We ran rev-vdW-DF2 on a two-dimensional crystal of Br1 H1 Hf1 Se1 in R3m (3-layer) (remark: doubtful) and found that its VBM depth below vacuum is 6.3 eV.
We ran HISS on ZrWN in P4/nmm and found that its density of states within about 0.4 eV of the Fermi energy is 0.633 states/eV per atom.
We ran PBEsol on Cd1 O3 Sn1 in R3c and found that its calculated VBM–CBM gap is 0.8 eV. Experiment gives Cd1 O3 Sn1 (Pnma) a band gap of 3.0 eV (powder).
We ran optPBE-vdW on the neutral V(Ni) defect (site 2 of 2) in Ag2 Al9 Cu2 Ni2 in P3m1 (supercell size: 45 atoms, reference: pure elements) (remark: doubtful: it includes the strain energy of another functional's geometry) and found that its formation enthalpy is 1.8 eV.
We ran HSE06 on a (11-20) slab of ordered Hf0.5Ti0.5VN2 in R3m (thickness t = 4.5 Å) and found that its density of states within about 0.2 eV of the Fermi energy is 0.340 states/eV per atom.
When a (100) slab of B1 Fe1 in Cmcm (thickness t = 5.7 Å) is calculated with HSE06, the density of states within about 0.2 eV of the Fermi energy is 0.286 states/eV per atom, the near-EF spin polarization is -24.45 % and the largest local magnetic moment (spin contribution) is 2.772 Bohr magnetons.
When Ag substituting for Zn (site 2 of 3) in Zn2SiO4-V in Imma (1 in 8) is calculated with r²SCAN0, the calculated maximum bandgap in the neighbourhood of the Fermi energy is 2.917 eV, the calculated occupied-unoccupied gap is 2.917 eV, the net spin magnetization integrated over the cell is 1 Bohr magnetons and the largest local magnetic moment (spin contribution) is 0.536 Bohr magnetons. In experiments on undoped Zn2SiO4 (willemite, R-3), the band gap is 5.4 eV.
We ran HSE06 on the neutral V(As) defect (site 4 of 4) in ordered In0.875Ga0.125As in Cmm2 (32-atom simulation cell) and found that its calculated maximum bandgap in the neighbourhood of the Fermi energy is 0.819 eV and its calculated occupied-unoccupied gap is 0.000 eV.
We ran r2SCAN on Nb12 Ta1 V1 Zr2 in Imm2 and found that its volume is 18 Å3/atom.
We ran r2SCAN on Ag2 In1 Y3 in P4/mmm and found that its a is 3.658 Å, its lattice constant c is 11.12 Å, its ρ is 6.668 g/cm³, its average nearest-neighbor distance is 3.156 Å and its shortest nearest-neighbor distance is 3.130 Å.
We ran LDA on the Pt(Ru) defect in Ir1 Ru1 Si2 Sr1 in I-4m2 (site fraction 1/5) and found that its density of states within about 0.4 eV of the Fermi energy is 0.350 states/eV per atom.
When a (100) slab of Ge2 Hf1 Ni2 in P4/nmm (thickness t = 5.6 Å) is calculated with WC (remark: doubtful: it includes the strain energy of another functional's geometry), the surface energy γ is 1.9 J/m^2.
We ran r²SCAN+rVV10 on ordered Sn0.5Ge0.5HfBr6 in C2/m (remark: doubtful) and found that its electron band mass is 0.64 mₑ.
We ran EAM (force field) on TiNi5Cu2 in I4/mmm and found that its elastic constant C44 is 99.14 GPa, its ν (Hill average) is 0.304, its vL (polycrystal) is 5.325 km s⁻¹, its vt (polycrystal) is 2.824 km s⁻¹ and its Debye temperature derived from elastic moduli is 413.5 K.
We ran LDA on fluorite-type CoSi2 in Fm-3m and found that its density of states within about 0.4 eV of the Fermi energy is 0.371 states/eV per atom.
When a (0001) slab of Au2 Sn3 in P6_3/mmc (thickness t = 6.6 Å) is calculated with r²SCAN+rVV10, the vacuum work function is 4.2 eV.
We ran PBEsol on a (110) film of ZrTiPd2 (about 13 Å thick (on the ordered crystal's own axes)) and found that its a is 4.335 Å, its unit-cell edge length b is 7.054 Å, its average nearest-neighbor distance is 2.671 Å and its thickness d from the bottommost to the topmost atom is 11.07 Å.
When a neutral Cu vacancy (next to 3 Ag and 9 Cu) in Ag4Cu3 in R-3m (28-atom cell, Cu-rich) is calculated with r2SCAN, the formation enthalpy is 0.9 eV.
When the Mn(Fe) defect in Fe1 Mg2 O6 Ta1 in R3 (site fraction 1/4) is calculated with SOGGA (remark: not the ground state), the net spin magnetization integrated over the cell is 18.94 Bohr magnetons and the largest local magnetic moment (spin contribution) is 3.961 Bohr magnetons.
We ran rev-vdW-DF2 on a (100) slab of As2 La1 Zn1 in P4/nmm (thickness t = 4.1 Å) and found that its vacuum work function is 4.4 eV.
We ran HSE06 on the neutral Pd(Ni) defect in Co1 Ni1 Pd1 Si6 in P3m1 (supercell size: 36 atoms, reference: pure elements) (remark: doubtful: it includes the strain energy of another functional's geometry) and found that its formation enthalpy is 0.4 eV.
We ran optB88-vdW on the N(O) defect (site 1 of 3) in Ca1 O4 Se1 in Cmce (site fraction 1/16) and found that its net spin magnetization integrated over the cell is 1 Bohr magnetons and its largest local magnetic moment (spin contribution) is 0.741 Bohr magnetons.
When the neutral Ru(Mg) defect (site 2 of 3) in Mg3 Ru1 in I4/mmm (32-atom simulation cell) is calculated with r²SCAN+SOC, the density of states within about 0.4 eV of the Fermi energy is 0.611 states/eV per atom.
We ran r2SCAN on HfZr3N4 in C2/m and found that its formation enthalpy is -2.0 eV per atom.
We ran r2SCAN on CdSnS2 in P4/mmm and found that its density of states within about 0.4 eV of the Fermi energy is 0.137 states/eV per atom.
When a (001) slab of Gd2S3-type Y2O3 in Pnma (thickness t = 12.8 Å) is calculated with HSE06, the average nearest-neighbor distance is 2.189 Å, the vertical distance between the film's topmost and bottommost nuclei is 11.53 Å and the shortest nearest-neighbor distance is 2.069 Å.
When Mn substituting for Co in Co2FeAl in Fm-3m (1 in 16) is calculated with PBEsol, the substitution energy is 0.7 eV.
When Br2 Cd1 Cl2 Rb2 in I4/mmm is calculated with LDA (remark: doubtful: it includes the strain energy of another functional's geometry), the formation enthalpy is -1.7 eV per atom.
When the (10-10) surface of Sc3Pt2 in P-3m1 (15.7 Å film) is calculated with LDA (remark: doubtful: it includes the strain energy of another functional's geometry), the surface energy γ is 2.0 J/m^2.
When Sr2TeBr2 in R-3m is calculated with optB88-vdW, the formation enthalpy is -2.2 eV per atom.
When a sheet of Sn3Se2S4 is calculated with PBEsol, the formation enthalpy is -0.4 eV per atom.
We ran SevenNet-l3i5 (machine-learned potential) on Br2 Cl2 Ga1 O1 Ta1 in P1 (remark: doubtful: it includes the strain energy of another functional's geometry) and found that its formation enthalpy is -1.4 eV per atom.